formula; symmetry; method; result; observed
monoclinic Na2ZnGe2S6; Cc; r²SCANh; "lattice parameter along the a axis 7.306 angstrom; lattice constant b 12.369 angstrom; cell parameter along the c axis 11.526 angstrom; crystallographic angle β 100.66 °"; -
cubic Laves phase SmRh2; -; BEEF-vdW; enthalpy of formation -0.71 eV per atom; formation enthalpy = -196.5 kJ/mol (direct synthesis calorimetry at 1273 K)
gillespite I (BaFeSi4O10); -; vdW-DF2; "G_iso 27.9 GPa; effective isotropic Young modulus Y 75.2 GPa; isotropic transverse contraction ratio 0.347; elastic stiffness constant C11 157 GPa; elastic stiffness constant C12 84.1 GPa; elastic stiffness constant C13 53.5 GPa"; -
monoclinic Cs3Nb2AsSe11; Cc; r²SCAN0; enthalpy of formation -0.96 eV per atom; -
D024 TiPd3; P63/mmc; BEEF-vdW; "lattice parameter along the a axis 5.586 angstrom; cell parameter along the c axis 9.130 angstrom"; a = 5.48 Å (hexagonal)
chalcopyrite-type zinc tin phosphide; -; r²SCAN; average volume per atom 22.6 A^3/atom; -
hexagonal Zr5Ge3; P6_3/mcm; HSE; magnetic moment 0.00 μB per atom; -
tetragonal bismuth copper oxyselenide; P4/nmm; r²SCAN+D4; "lattice parameter along the a axis 3.904 angstrom; cell parameter along the c axis 8.967 angstrom"; a = 3.926, c = 8.925 Å (tetragonal layered, XRD refinement)
rock-salt cesium fluoride; -; r²SCAN0; enthalpy of formation -2.88 eV per atom; formation enthalpy = -553.5 kJ/mol (cubic, 298 K)
L12 FePt3; Pm-3m; r²SCAN; cohesion energy 5.71 eV per atom; -
NdScO3; Pnma; DFT-LDA; high-frequency dielectric constant 4.97; -
tetragonal zirconium germanate; I4_1/a; r²SCANh; calculated VBM–CBM gap 5.59 eV; -
orthorhombic sodium ditungstate; Cmce; r²SCAN; high-frequency dielectric constant 3.09; -
rhombohedral beryllium silicate; R-3; HSE; average volume per atom 8.8 A^3/atom; volume = 8.82 Å³/atom (diffraction)
orthorhombic bixbyite dimanganese trioxide; -; GGA-PBEsol; enthalpy of formation -1.63 eV per atom; formation enthalpy = -958 kJ/mol, or -1.99 eV/atom (orthorhombic)
Heusler LiPd2Ge; Fm-3m; r²SCAN0; characteristic Debye temperature Θ 364 K; Debye temperature = 244 K (from the heat capacity's T³ term, on a polycrystal)